crystal & space group & case & method & remark & result & observed \\
\hline
monoclinic PtZr4Si4 & C2/m & - & OFR2 & - & computed VBM–CBM gap 0.00 eV & - \\
tetragonal AuRuSc2 & P42/mmc & - & PBEsol & - & D(E) averaged from about 0.4 eV below to about 0.4 eV above E_F 0.481 states/eV per atom & - \\
monoclinic HfTaCr2C4 & P2/m & - & r²SCAN+rVV10 & not the ground state & formation energy -0.43 eV per atom & - \\
Hf2Pt2Co2ZnGa & P-4m2 & at 6 GPa & vdW-DF2 & - & D(E) averaged from about 0.2 eV below to about 0.2 eV above E_F 0.571 states/eV per atom; largest local magnetic moment (spin contribution) 0.000 μ_B & - \\
tetragonal AlCo3Ti2 & P4/mmm & -2.25% biaxial strain in the (001) plane, other dimensions held & PBEsol+DMFT & - & largest paramagnetic-state d-shell local moment at long times 0.452 μ_B; largest instantaneous d-shell moment m_inst 1.611 μ_B; quasiparticle mass renormalisation 1.522 & - \\
cubic Sc6Mg2N & Fm-3m & - & LDA & - & D(E) averaged from about 0.2 eV below to about 0.2 eV above E_F 1.225 states/eV per atom & - \\
monoclinic ordered AgInTe1.5S0.5 & C2 & - & PET-OMAD-S (machine-learned potential) & without LO-TO splitting & highest Γ-point phonon frequency 278 cm⁻¹ & - \\
BaMg5Ni2 & Immm & on the lattice of BaMg5Au2 & PBEsol & - & D(E) averaged from about 0.2 eV below to about 0.2 eV above E_F 0.655 states/eV per atom & - \\
rhombohedral Fe3Zn2Ge & R-3m & spins up-up-down & PBEsol+SOC & - & magnetic moment per atom 0.23 μB/atom & - \\
orthorhombic CH2ClI & Pna21 & +1% biaxial strain in the (001) plane & r²SCAN+D3(BJ) & - & average volume per atom 20.0 Å3/atom & unstrained CH2ClI (Pna21): volume = 20.71 Å³/atom (180 K, diffraction) \\
CsKPdSe2 & Imm2 & - & PBEsol & - & polycrystalline transverse sound velocity 1.542 km s⁻¹; Debye characteristic temperature from elastic data 167.0 K & - \\
PdGe3P4 & I-42m & - & r2SCAN & - & ρ 4.663 g cm⁻³; average nearest-neighbor distance 2.325 Å; a-axis lattice constant 5.430 Å; cell parameter along the c axis 10.83 Å; mean bond length between the Ge site and its 4 nearest neighbours 2.366 Å & - \\
orthorhombic ordered Ba0.5Ca0.5TiO3 & Amm2 & - & mBJ & - & average electron effective mass 0.94 mₑ & - \\
monoclinic TaTiSe4 & C2/m & on the lattice of HfTaSe4 & vdW-DF-C09 & - & D(E) averaged from about 0.2 eV below to about 0.2 eV above E_F 0.566 states/eV per atom & - \\
rhombohedral Sn4CuAu2 & R-3m & - & r2SCAN & - & bulk modulus B_0 81 GPa & - \\
monoclinic MoCa2O5 & C2 & - & HSE06 & - & computed VBM–CBM gap 4.54 eV & - \\